{"compound": "alpha-Zr2N2S", "system": "under biaxial strain of -1.2% in the (11-20) plane", "method": "PET-OMat-S+D3(BJ) (machine-learned potential)", "atomic volume [Å3/atom]": 14.1, "observed": "unstrained Zr2N2S (P-3m1): volume = 14.43 Å³/atom (diffraction)"}
{"compound": "PbCd2SeTe2", "space_group": "Cm", "method": "DFT-r2SCAN", "atomic volume [Å3/atom]": 35.5}
{"compound": "CdPbS2", "space_group": "P4/mmm", "system": "at 2 GPa", "method": "PET-MAD-S 1.6 (machine-learned potential)", "atomic volume [Å3/atom]": 23.0}
{"compound": "Sc3AlN4", "space_group": "P4/mmm", "method": "DFT-r2SCAN", "calculated direct band gap [eV]": 0.466}
{"compound": "LaBiFe2O6", "space_group": "R32", "system": "at 7.5 GPa", "method": "LAK", "electronic DOS in a window of about ±0.2 eV centered on the Fermi energy [states/eV per atom]": 0.269, "spin polarization near the Fermi level [%]": -29.80, "maximum local spin moment [μB]": 3.922}
{"compound": "Ti3Fe3C", "space_group": "Fd-3m", "method": "DFT-PBE", "maximum local spin moment [μB]": 1.630}
{"compound": "Ba2ZrRuO6", "space_group": "P4/mmm", "method": "AM05", "remark": "not the ground state", "electronic DOS in a window of about ±0.2 eV centered on the Fermi energy [states/eV per atom]": 0.486}
{"compound": "YBaCuFeO5", "space_group": "P4mm", "method": "DFT-PBEsol", "electronic DOS in a window of about ±0.2 eV centered on the Fermi energy [states/eV per atom]": 0.249, "spin polarization near the Fermi level [%]": -10.69, "maximum local spin moment [μB]": 3.464}